First-principles data

Calculations on C22H14N2O2S in #15 with HSE06+D3(BJ) yield a computed band gap of 2.47 eV.
With r²SCAN, we obtain for Ca2Pt2Ga in Immm a density of 8.496 g/cm³, a mean distance to the nearest neighbour of 2.751 Å, a lattice constant a of 4.194 Å, a lattice constant b of 5.667 Å, a lattice constant c of 8.882 Å and a mean distance from the Ga site to its 4 nearest neighbours of 2.547 Å.
Calculations on WMn4Al in F-43m with HSE03 (remark: doubtful) yield a Poisson's ratio (Hill average) of 0.227, a longitudinal speed of sound in a polycrystal of 4.845 km/s, a transverse speed of sound in a polycrystal of 2.878 km/s and an elastic Debye temperature of 375.7 K.
With TPSSh, we obtain for Ga3AlSe3S in #156 (at a pressure of 4.5 GPa) a computed band gap of 1.29 eV.
With r²SCAN, we obtain for MgTiAu4 in #65 a density of states within about 0.2 eV of the Fermi level of 0.350 states/eV per atom.
With MACE-MPA-0 (machine-learned potential), we obtain for Cr3FeS4 in #121 a volume of 18.5 Å³ per atom.
In experiments on Ca3GeO (Pm-3m), a = 4.728 Å (diffraction). With r²SCAN, we obtain for cubic antiperovskite Ca3GeO in Pm-3m a lattice constant a of 4.704 Å, a density of 3.332 g/cm³ and a mean distance to the nearest neighbour of 2.547 Å.
Calculations on TiRu6Si5 in Cmmm (+0.5% uniaxial strain along [010]) with r²SCAN yield a volume of 12.7 Å³ per atom.
With PBEsol, we obtain for Tl5Sn3 in #123 a formation energy of 0.00 eV per atom.
Calculations on Mg2Ni3Si Laves phase (uniaxial strain ε = -2% along [0001]) with PET-MAD-S 1.6 (machine-learned potential) yield an energy relative to the unstrained cell of 4.112 meV/atom and a uniaxial stress, positive in tension of -5.082 GPa.
Calculations on W2Pt4Ni3 in C2/m with HSE06 yield a computed band gap of 0.00 eV.
With r²SCAN, we obtain for B5PAs3Sb in #160 (-0.5% equibiaxial strain in (0001)) a mean electron effective mass of 0.31 electron masses.
With r²SCAN, we obtain for SrAuAs in #187 a bulk modulus of 63 GPa.
Calculations on MgCd3Se3Te in #25 (+0.5% equibiaxial strain in (001)) with r²SCAN yield a longest distance from Cd to its first shell of neighbours of 2.992 Å and a strain normal to the (001) plane of -0.386 %.
With PBEsol, we obtain for MgCdCu3Sn in #186 a computed band gap of 0.00 eV.
Calculations on Ge5Se7 in #12 (+3% [100] uniaxial strain, lateral dimensions fixed) with WC yield a computed band gap of 0.00 eV.
Calculations on Hf4O5 in I4/m with PET-OMat-S (machine-learned potential) yield a volume of 11.9 Å³ per atom.
Calculations on Ag5Se2Cl in #12 (+0.8% equibiaxial strain in (001)) with HSE06 yield a longest distance from Ag to its first shell of neighbours of 3.479 Å and a strain normal to the (001) plane of -1.209 %.
Calculations on Hf5C4O in #166 with HISS yield a density of states within about 0.2 eV of the Fermi level of 0.218 states/eV per atom.
With optPBE-vdW, we obtain for Co3Sn2 in #123 (cell parameters taken from Co3Ga2) (remark: doubtful) a net magnetic moment of 0.38 μB per atom.
Calculations on Al6Te2Se3S in #156 with r2SCAN+D3(BJ) yield a bulk modulus of 29 GPa.
With PET-OMat-S (machine-learned potential), we obtain for LiScPdGe in #93 a bulk modulus of 82 GPa.
Calculations on SnGe2STe2 in #164 (at a pressure of 3 GPa) with MS2 yield a density of states within about 0.2 eV of the Fermi level of 0.067 states/eV per atom.
With B3PW91, we obtain for MgSnP2O8 in C2/m (+1% biaxial strain in the (010) plane) a computed smallest direct gap of 5.198 eV.